Simulation summary

formula	space group	system	theory	remark	result	lab value
CuAu-type In0.5Ga0.5As	-	-	PET-OMat-S (machine-learned potential)	-	formation energy -0.3 eV per atom	-
ordered Sb2Se1.5Te1.5	Pm	-	PBE+D3	-	calculated band gap 0.3 eV	Sb2Se1.5Te1.5 (alloy): optical gap = 0.09 eV (optical properties)
copper tin oxide (CuSn3O4)	P4mm	-	MACE-MPA-0 (machine-learned potential)	doubtful: it includes the strain energy of another functional's geometry	formation energy -1.2 eV per atom	-
Gd2Ir3Pb5	Cmc21	-	PBE+U	-	largest spin moment on one atom 6.930 μB	-
Co2Ni3Cu2 intermetallic	R3m	biaxially strained by -3% in the (0001) plane	DFT-PBE	-	density of states within about 0.2 eV of the Fermi level 0.947 states/eV per atom; spin polarisation near the Fermi level -62.25 %; largest spin moment on one atom 1.739 μB; energy relative to the unstrained cell 27.82 meV/atom; mean in-plane stress, positive in tension -14.36 GPa	-
cubic yttrium oxide	-	-	DFT-PBE	-	volume 15 Å³ per atom	volume = 14.90 Å³/atom (295 K, diffraction)
erbium cobalt arsenide (Er4CoAs)	P4/mcc	-	DFT-PBE	-	formation energy -0.5 eV per atom	-
ordered Mg0.375Zn0.625S0.875Se0.125	P3m1	-	DFT-PBEsol	-	volume 21 Å³ per atom	-
Cu6GaBi intermetallic	P-6m2	biaxially strained by +0.5% in the (0001) plane	DFT-PBE	-	strain normal to the (0001) plane -0.542 %	-
Cu1 Ga1 O1 S1	P3m1	-	MACE-MPA-0 (machine-learned potential)	-	formation energy -0.8 eV per atom	-
ordered Hf0.5Zr0.5O2	P-4m2	biaxially strained by -3% in the (001) plane	DFT-PBEsol	-	lattice constant a 3.462 Å; lattice constant c 5.233 Å; density 8.834 g/cm³; mean distance to the nearest neighbour 2.037 Å; shortest distance from Hf to its first shell of neighbours 2.031 Å; longest distance from Hf to its first shell of neighbours 2.031 Å	-
alpha-silicon nitride	-	-	PBE+D3(BJ)	-	calculated smallest direct gap 4.764 eV	optical gap = 5.6 eV (powder, diffuse reflectance edge)
CoIr3Ni2Si3	P3m1	-	MACE-MPA-0 (machine-learned potential)	-	formation energy -0.2 eV per atom	-
Mo1 S1 Se1	P-6m2	biaxially strained by -0.75% in the (0001) plane	PBE+D3(BJ)	-	lowest optical phonon at the zone centre (negative if imaginary) 34.67 cm⁻¹	-
BaCrO3	P-3m1	-	DFT-r2SCAN	-	largest spin moment on one atom 2.710 μB	-
TiMoCoNi intermetallic	F-43m	-	EAM (force field)	-	lowest optical phonon at the zone centre (negative if imaginary) 187.3 cm⁻¹	-
S1 Se1 W1	-	2D form, -2% in-plane biaxial strain	PET-OMat-S (machine-learned potential)	-	lowest optical phonon at the zone centre (negative if imaginary) 198.7 cm⁻¹	-
hexagonal molybdenum disilicide	-	-	MACE-MPA-0 (machine-learned potential)	-	bulk modulus 261 GPa	MoSi2 (tetragonal, I4/mmm): bulk modulus = 193.5 GPa (sample density 6.041 g/cm3, about 97% dense)
Cd1 Cu2 Se4 Si1	I-4	+2.4% biaxial (001) strain at constant perpendicular cell length	DFT-PBEsol	-	energy relative to the unstrained cell 10.51 meV/atom; mean in-plane stress, positive in tension 3.111 GPa	-
In1 S3 Sc3 Se3	R3m	-	PET-OMAD-S+D3(BJ) (machine-learned potential)	-	volume 21 Å³ per atom	-
Ge2 O6 Sn1	C2/c	biaxially strained by +0.5% in the (001) plane	rigid-ion Morse (force field)	-	energy relative to the unstrained cell 0.441 meV/atom; mean in-plane stress, positive in tension 1.014 GPa	-
ordered In1.5Ga0.5O3	R3	-	DFT (LDA)	-	mean electron effective mass 0.16 electron masses	-
AgBiI4 (silver bismuth tetraiodide)	Imma	-	r2SCAN+rVV10	-	calculated band gap 1.2 eV	AgBiI4 (rudorffite, hexagonal setting, R-3m): band gap = 1.72 eV (powder, UV-vis diffuse reflectance)
ordered AlAs0.5P0.5	R-3m	-	TPSS	-	density of states within about 0.2 eV of the Fermi level 0.304 states/eV per atom; mean Fermi velocity 7.007 10⁵ m/s	-